| Crystal | Symmetry | Case | Functional | Remark | Result | experiment |
|---|---|---|---|---|---|---|
| orthorhombic indium(I) bromide (InBr) | Cmcm, orthorhombic | (010)-oriented surface, 12.1 Å thick layer | DFT-PBE | - | surface energy 0.0 J/m2 | - |
| aluminum arsenide (AlAs) | - | (110)-oriented surface, 16.1 Å thick layer | DFT-PBEsol | - | electron affinity 4.4 eV | AlAs (zincblende, F-43m): electron affinity = 3.51 eV (298 K) |
| α-quartz silicon dioxide | - | (0001)-oriented surface, 7.3 Å thick layer | DFT-r2SCAN | - | electron affinity 4.5 eV | SiO2 (amorphous): electron affinity = 0.9 eV (300 K, approximate) |
| rhombohedral PbGeCSi | R3m, rhombohedral | - | DFT-r2SCAN | - | density of states within about 0.4 eV of the Fermi level 0.066 states/eV per atom | - |
| Sb2Te3 | R-3m | sheet, 1 layer | DFT (LDA) | - | electron affinity 4.4 eV | - |
| orthorhombic HfSnO4 | Cmmm, orthorhombic | - | DFT-PBEsol | - | volume 12 Å³/atom | - |
| indium(III) phosphide (InP) | - | (10-10) thin film, thickness ≈ 10 Å | DFT (LDA) | - | density of states within about 0.2 eV of the Fermi level 0.503 states/eV per atom | - |
| rhombohedral AgBiO2 | R-3m, rhombohedral | - | DFT-PBE | - | calculated band gap 0.9 eV | - |
| molybdenum (Mo) | - | (110)-oriented surface, 19.9 Å thick layer | MACE-MPA-0 (machine-learned potential) | - | surface energy 2.8 J/m2 | Mo (Im-3m): mean surface energy = 1.96 J/m² (solid-vapor, at the melting point) |
| ThCu2Si2 | I4/mmm | (100) surface, 8.2 Å film | DFT (LDA) | - | density of states within about 0.2 eV of the Fermi level 0.505 states/eV per atom | - |
| In5AlPAs5 | P1 | neutral P-on-In antisite (site 3 of 5), 24-atom cell, from the pure elements | PBEsol+D3 | doubtful: it includes the strain energy of another functional's geometry | defect formation energy 2.0 eV | - |
| orthorhombic ordered Zr0.25Ti0.75O2 | C222, orthorhombic | Hf(Ti) (site 1 of 2), 1 out of 9 | DFT-r2SCAN | doubtful: it includes the strain energy of another functional's geometry | substitution energy -1.6 eV | - |
| rhombohedral ordered Ga0.2Al0.8Sb | R3m, rhombohedral | (11-20)-oriented surface, 8.7 Å thick layer | DFT-HSE06 | - | electron affinity 4.0 eV | - |
| trigonal HgCd2ZnO4 | P3m1, trigonal | - | SevenNet-0 (machine-learned potential) | - | energy of formation -0.9 eV/atom | - |
| orthorhombic germanium monosulfide | Pnma, orthorhombic | 2D slab, layer count 1 | rev-vdW-DF2 | - | ionization energy 5.1 eV | GeS (orthorhombic (GeS-type, Pnma)): ionisation energy = 5.7 eV (photoemission) |
| NiFe | - | (110) thin film, ~9 Å thick ({100} of the parent cubic lattice), outermost Fe replaced by Mn | optB86b-vdW | - | work function 4.6 eV | - |
| trigonal Mg2CdO3 | P-3m1, trigonal | N(O) (next to 3 Cd and 3 Mg), 1 out of 12 | DFT-HSE06 | doubtful | calculated widest gap near the Fermi level 1.710 eV; net spin moment of the cell 1 μB; largest spin moment on one atom 0.663 μB | - |
| rhombohedral TiCrC2 | R-3m, rhombohedral | (11-20)-oriented surface, 8.8 Å thick layer | DFT-PBE | doubtful | work function 4.2 eV | - |
| tetragonal titania (TiO2) | P4_2/nmc, tetragonal | - | DFT-PBE | - | lattice constant a 3.389 Å; lattice constant c 5.342 Å; density 4.324 g/cm³; mean distance to the nearest neighbour 1.890 Å; mean distance from Ti to its 4 nearest neighbours 1.890 Å | TiO2 (phase not stated): density = 4.2 g/cm³ (300 K) |
| aluminium phosphide (AlP) | - | (110) thin film, thickness ~12 Å, N replacing the outermost P atoms | HSE06@PBE | - | ionization energy 5.3 eV | - |
| orthorhombic iron diantimonide (FeSb2) | Pnnm, orthorhombic | - | DFT-PBEsol | doubtful | density of states within about 0.2 eV of the Fermi level 0.494 states/eV per atom | - |
| monoclinic Pt3Pd2Ni3Si4 | Pm, monoclinic | As(Si) (next to 2 Ni, 1 Pd and 4 Pt), 1 out of 8 | DFT-r2SCAN | doubtful: the average over energy may be far from the value at the Fermi level itself, and can even change the other way | density of states within about 0.4 eV of the Fermi level 0.208 states/eV per atom | - |
| cubic perovskite cesium calcium chloride | - | - | HSE06@PBE | - | calculated widest gap near the Fermi level 7.095 eV; calculated gap between filled and empty levels 7.095 eV | - |
| orthorhombic Ga2BAsSb2 | Imm2, orthorhombic | (100)-oriented surface, 7.9 Å thick layer | DFT (LDA) | - | surface energy 0.6 J/m2 | - |
| tetragonal Ti2Nb2C3N | I4/mmm, tetragonal | - | DFT-PBEsol | doubtful: it includes the strain energy of another functional's geometry | energy of mixing from TiNbN2 and TiNbC2 in the P4/mmm structure -37.93 meV/atom | - |
| perovskite rubidium manganese trifluoride | - | Cr(Mn), 1 out of 8 | DFT-PBEsol | - | lattice constant a 4.223 Å; mean distance from the doped site to its 6 nearest neighbours 2.085 Å; change in volume per atom -0.119 % | - |
| monoclinic Cu2Ni3Sn2 | C2/m, monoclinic | (001)-oriented surface, 4.8 Å thick layer | DFT-PBE | - | mean distance to the nearest neighbour 2.424 Å; distance between the film's outermost nuclei 3.074 Å; shortest distance between two atoms 2.358 Å | - |
| orthorhombic Ni2InBi | Pmn2_1, orthorhombic | (100)-oriented surface, 4.0 Å thick layer | DFT-r2SCAN | doubtful: it includes the strain energy of another functional's geometry | surface energy 0.7 J/m2 | - |
| YScInN3 | I4mm | Al substituting for Sc, 1 in 5 | DFT-PBE | - | substitution energy 2.3 eV | - |
| hexagonal SrAs | P-62m, hexagonal | - | PET-OMat-S (machine-learned potential) | - | energy of formation -1.1 eV/atom | - |
| tetragonal titanium monocarbide (TiC) | I4/mmm, tetragonal | - | DFT-PBEsol | - | density of states within about 0.4 eV of the Fermi level 0.161 states/eV per atom; Drude plasma energy (mean over directions) 3.563 eV; Drude plasma energy (in the basal plane) 3.576 eV; Drude plasma energy (along c) 3.537 eV; resistivity times mean free path, ρλ (mean over directions) 23.89 10⁻¹⁶ Ω m²; resistivity times mean free path, ρλ (in the basal plane) 23.81 10⁻¹⁶ Ω m² | - |
| cubic Ti4Co7Ge6 | Im-3m, cubic | V(Ti)⁰, 34-atom cell, μi = μi(pure element) | DFT-PBEsol | - | defect formation energy 2.9 eV | - |